DFT results

[anisotropic Eliashberg theory in PBEsol] AuGa2 in Fm-3m: anisotropic Eliashberg Tc = 0.8 K [experimental value: superconducting temperature = 1.09 K (fluorite, single crystal, transition midpoint, nominal composition, minor second phase, ac magnetic susceptibility)]
[DFT-r2SCAN] BaMgS₄Sn in I4̄: calculated density = 3.43 g/cm³, E_compound − E_competing phases = 36 meV per atom, cohesive energy of the solid = 4.10 eV per atom
[DFT-PBE] Mo₂Nb₅Re in P4/mmm: total magnetic moment per atom = 0.00 μB per atom
[the Bethe-Salpeter equation (on r²SCAN's bands)] O₆RhSc₃ in R3: S1 exciton binding energy (BSE) = 1.447 eV, energy of the first bright exciton relative to the lowest singlet = 1164 meV, total oscillator strength per unit volume of the lowest-energy bright exciton = 0.11 per nm³, oscillator strength f of the lowest-energy bright exciton, maximized over light polarization = 0.2 per nm³, energy of the lowest singlet exciton relative to the lowest triplet = 455.8 meV
[r²SCAN+rVV10] ClH in R3: electric field gradient Vzz at the Cl site = 29.50 10²¹ V/m², EFG asymmetry parameter η at Cl = 0.11, NQR frequency ν(³⁵Cl) = 29.20 MHz, CQ(³⁵Cl) = 58.28 MHz
[DFT-r2SCAN] AcCsO₆Zr₂ in Pmma: total magnetic moment per atom = 0.00 μB per atom
[DFT-r2SCAN] Bi in Fm-3m: V/N = 31.3 Å³/atom [experimental value: Bi (R-3m): volume = 35.07 Å³/atom (78 K, diffraction)]
[DFT-r2SCAN] BaNiSn2Bi in I4mm: formation energy from the elements = -0.46 eV per atom